Computed values

compound	symmetry	case	method	remark	result	lab value
CsRbBr2F4	R-3m	-	GGA-PBEsol	-	average volume per atom 22 Å³ per atom	-
MnCo3Pd	Imm2	-1.2% (010) biaxial strain	r²SCAN	-	net spin moment 1.8 Bohr magnetons per atom	-
Cs4Ag2AsBi	Amm2	-	r²SCAN	-	hole effective mass (harmonic mean over directions) 1.380 mₑ	-
Mg3PdGa2Al3	P-62m	-	optB88-vdW	doubtful	electronic DOS in a window of about ±0.2 eV centered on the Fermi energy 0.334 states/eV per atom	-
AlGaSSe2	Cm	Cm atomic arrangement with 57% mixed pairs	rSCAN	-	calculated bandgap 2.1 eV	-
Zr3PtGa5	P-62m	-	r²SCAN	-	calculated bandgap 0.0 eV	-
rutile TiO2	P42/mnm	-	GGA-PBEsol	-	average high-frequency dielectric constant 7.957; orientationally averaged refractive index in the long-wavelength limit 2.821	electronic permittivity = 6.34 (average over crystal directions), refractive index = 2.7 (rutile, pigment)
AgNi8In3	R3m	+1% biaxial strain in the (10-10) plane	r²SCAN	-	average volume per atom 13 Å³ per atom	-
ordered Ta0.5Nb0.5Ir3	P-6m2	-	TM	-	calculated bandgap 0.0 eV	-
C12H12N2Te2	P-1	at 6 GPa	TASK	-	calculated bandgap 1.5 eV	-
Sc2Se3	Fddd	-	LDA	doubtful	electron effective mass m* 0.40 mₑ	-
GdYSb2	R-3m	using the GdYAs2 cell parameters	GGA-PBEsol	-	average nearest-neighbor distance 2.887 Å; average distance from the Sb site to its 6 nearest neighbors 2.889 Å	-